Simulation summary

SrCr2C2 (space group I4/mmm) (+1% biaxial strain in the (001) plane) was studied in PBEsol (remark: without LO-TO splitting), where its maximum zone-center phonon frequency (no LO-TO splitting) equals 622 1/cm.
Within r2SCAN, ScPtCuIn (space group F-43m, no. 216) (remark: without LO-TO splitting) is found to have a maximum zone-center phonon frequency (no LO-TO splitting) of 226 1/cm.
Ag2Zn (space group I4/mmm, no. 139) was studied in optB88-vdW (remark: doubtful: the differences between the cells may be largely numerical noise or rounding; without LO-TO splitting), where its maximum zone-center phonon frequency (no LO-TO splitting) equals 165 1/cm.
SrCaAuSb (space group F-43m) (+0.75% uniaxial strain along [100]) was studied in PET-OMAD-S (machine-learned potential) (remark: without LO-TO splitting), where its maximum zone-center phonon frequency (no LO-TO splitting) equals 155 1/cm.
Within PET-OMat-S (machine-learned potential), BaRhAl2 (space group R-3m, no. 166) (remark: without LO-TO splitting) is found to have a maximum zone-center phonon frequency (no LO-TO splitting) of 346 1/cm.
Within MACE-MPA-0 (machine-learned potential), CdZn2In2O6 (space group R3m) (at 10 GPa) (remark: without LO-TO splitting) is found to have a maximum zone-center phonon frequency (no LO-TO splitting) of 692 1/cm.
rock-salt CdO (ε_biax = +2.4% in the (001) plane) was studied in PBEsol (remark: without LO-TO splitting), where its maximum zone-center phonon frequency (no LO-TO splitting) equals 324 1/cm. As measured, unstrained CdO (rocksalt, Fm-3m) has a highest zone-centre phonon of 262 cm⁻¹ (infrared measurements).
Within MACE-MPA-0 (machine-learned potential), plattnerite (PbO2) (remark: without LO-TO splitting) is found to have a maximum zone-center phonon frequency (no LO-TO splitting) of 600 1/cm. As measured, PbO2 (P42/mnm) has a highest zone-centre phonon of 653 cm⁻¹ (Raman).
Within PBEsol, cubic BAs (space group F-43m, no. 216) (sheared by +3.6% between the [110] and [001] axes) (remark: without LO-TO splitting) is found to have a maximum zone-center phonon frequency (no LO-TO splitting) of 708 1/cm. In the lab, unstrained BAs (zinc blende, F-43m) shows a highest zone-centre phonon of 698 cm⁻¹ (single crystal, 294 K, Raman spectroscopy).
ZrTiNi2Cu2In2 (space group P-4m2, no. 115) was studied in r2SCAN (remark: without LO-TO splitting), where its maximum zone-center phonon frequency (no LO-TO splitting) equals 237 1/cm.
Within EAM (force field), TaAu (space group Cmcm) (on the lattice of TaPt) (remark: without LO-TO splitting) is found to have a maximum zone-center phonon frequency (no LO-TO splitting) of 154 1/cm.
Within PBEsol, MgCdZnSe3 (space group P63mc, no. 186) (remark: without LO-TO splitting) is found to have a maximum zone-center phonon frequency (no LO-TO splitting) of 317 1/cm.
ZnGa2SiP4 (space group I-42m, no. 121) was studied in HSE06 (remark: without LO-TO splitting), where its maximum zone-center phonon frequency (no LO-TO splitting) equals 483 1/cm.
Within SevenNet-l3i5 (machine-learned potential), MgYPdCu (space group F-43m) (remark: without LO-TO splitting) is found to have a maximum zone-center phonon frequency (no LO-TO splitting) of 210 1/cm.
Sn2O3 (space group P21/c, no. 14) ((001)-plane biaxial strain: -2.25%, cell clamped out of plane) was studied in r2SCAN (remark: without LO-TO splitting), where its maximum zone-center phonon frequency (no LO-TO splitting) equals 681 1/cm.
Within MACE-MPA-0+D3(BJ) (machine-learned potential), Zn2HfO4 (space group C2/m, no. 12) (remark: without LO-TO splitting) is found to have a maximum zone-center phonon frequency (no LO-TO splitting) of 711 1/cm.
Ta2InC (space group P63/mmc, no. 194) was studied in PBEsol (remark: without LO-TO splitting), where its maximum zone-center phonon frequency (no LO-TO splitting) equals 680 1/cm.
Within GFN1-xTB (tight binding), In4P3As (space group P3m1, no. 156) (remark: without LO-TO splitting) is found to have a maximum zone-center phonon frequency (no LO-TO splitting) of 346 1/cm.
Within r2SCAN, Pb3SnO6 (space group R-3, no. 148) (uniaxial ε_[11-20] = +2%, ε⊥ = 0) (remark: without LO-TO splitting) is found to have a maximum zone-center phonon frequency (no LO-TO splitting) of 643 1/cm.
Within HSE06, NaKInGaF6 (space group F-43m, no. 216) (sheared by +4.5% between the [001] and [110] axes) (remark: without LO-TO splitting) is found to have a maximum zone-center phonon frequency (no LO-TO splitting) of 531 1/cm.
Within MACE-MPA-0 (machine-learned potential), Y2Ir2Cu (space group Immm, no. 71) (-4.5% uniaxial strain parallel to [010]) (remark: without LO-TO splitting) is found to have a maximum zone-center phonon frequency (no LO-TO splitting) of 196 1/cm.
Cu5Si (space group P-62m, no. 189) was studied in HISS (remark: without LO-TO splitting), where its maximum zone-center phonon frequency (no LO-TO splitting) equals 285 1/cm.
MoPtS3Te (space group P3m1, no. 156) was studied in r²SCAN+rVV10 (remark: without LO-TO splitting), where its maximum zone-center phonon frequency (no LO-TO splitting) equals 350 1/cm.
Within PET-OMat-S (machine-learned potential), α-WP2 (remark: without LO-TO splitting) is found to have a maximum zone-center phonon frequency (no LO-TO splitting) of 460 1/cm. In experiments on WP2 (C2/m), the highest zone-centre phonon is 508 cm⁻¹ (single crystal, Raman scattering).